Calculated properties

Task: estimate the r²SCAN result for SnSb2Te3 [P3m1].
Answer: bulk modulus 27 GPa

Task: estimate the r²SCAN result for ZnLiCl$_3$ [Cmc2$_1$].
Answer: density 2.64 g/cm³, energy above competing phases 3 meV/atom and cohesive energy 3.04 eV/atom

Task: estimate the r2SCAN+rVV10 result for AlBiTeO$_6$ [P$\bar{3}$1c].
Answer: energy of formation -1.90 eV/atom

Experiment gives Be3N2 (Ia-3) a formation enthalpy of -588.5 kJ/mol, or -1.22 eV/atom (298 K).
Task: estimate the r2SCAN+rVV10 result for alpha-beryllium nitride.
Answer: energy of formation -1.26 eV/atom

Q: What does r2SCAN+rVV10 give for GdK$_3$Br$_6$(111) [C2]?
A: The surface energy is 0.22 J/m2.

Q: What does r2SCAN+rVV10 give for In$_3$TeSe$_3$ [R$\bar{3}$]?
A: The net moment is 0.00 μB/atom.

In the lab, CaMgAsO4F (C2/c) shows a volume of 12.11 Å³/atom (diffraction).
Q: What does r2SCANh give for tilasite (CaMgAsO$_4$F)?
A: The volume is 12.1 Å³/atom.

Q: What does HSE06 give for GeAsSe [Pnna]?
A: The calculated least direct gap is 2.37 eV and the calculated band gap with spin-orbit coupling is 2.24 eV.